MoCo<sub>2</sub>Ni (I-4m2, tetragonal) by SevenNet-l3i5 (machine-learned potential) -> lowest zone-centre optic mode frequency (negative when imaginary) 132.6 cm-1
rock-salt SrO (Fm-3m) by optPBE-vdW -> volume per atom 17.6 Å3/atom [expt.: volume 17.01 Å³/atom (diffraction)]
K<sub>2</sub>CdSnBr<sub>6</sub> (R3, rhombohedral) by r²SCAN -> volume per atom 34.5 Å3/atom
AsO (C2/c, monoclinic), at 3 GPa by rMS-RPBEl -> m<sub>e</sub>* 0.77 m0
Ca<sub>8</sub>BiPTe<sub>4</sub>Br<sub>2</sub> (C222, orthorhombic) by HSE -> calculated direct gap E<sub>g</sub>,dir 1.406 eV, direction-averaged hole mass m<sub>h</sub> (harmonic mean) 0.394 m0
CoTeCl (C2/m, monoclinic) by MS-B86bl -> calculated direct gap E<sub>g</sub>,dir 1.115 eV
Nb<sub>4</sub>Ta<sub>3</sub>Mo<sub>2</sub> (P-3m1, trigonal) by HSE (remark: without LO-TO splitting) -> highest phonon wavenumber at q = 0 (without LO–TO splitting) 218 cm-1
ZrTiCo2 (Fm-3m) by PET-OMat-S (machine-learned potential) -> ΔH<sub>f</sub> -0.32 eV/atom
Ta3W2Si3 (Imm2) by PET-OMat-S (machine-learned potential) (remark: without LO-TO splitting) -> highest phonon wavenumber at q = 0 (without LO–TO splitting) 325 cm-1
NaAgI6 (P-1) by HSE -> volumetric mass density 3.973 g/cm³, average nearest-neighbor distance 2.762 Å, unit cell dimension a 4.740 Å, cell parameter along the b axis 7.678 Å, unit-cell parameter c 10.43 Å, ⟨d<sub>NN</sub>⟩ (Ag site, 4-fold coordination) 2.690 Å
D019 Fe<sub>3</sub>Ga, +1% uniaxial strain along [0001] by DFT-LDA -> average DOS within approximately ±0.2 eV of the Fermi level 0.887 states/eV per atom, spin polarization near the Fermi level 22.44 %, maximum local spin moment 2.000 Bohr magnetons, strain energy per atom 1.088 meV/atom, longitudinal stress in uniaxial tension (+) or compression (−) 3.026 GPa [expt.: unstrained Fe3Ga (Fm-3m): ordered moment 2.18 μB (for Fe, 298 K, site D)]
RbHgTlCl<sub>6</sub> (P312, trigonal), on the lattice of CsHgTlCl6 by r²SCAN (remark: doubtful) -> direction-averaged hole mass m<sub>h</sub> (harmonic mean) 4.786 m0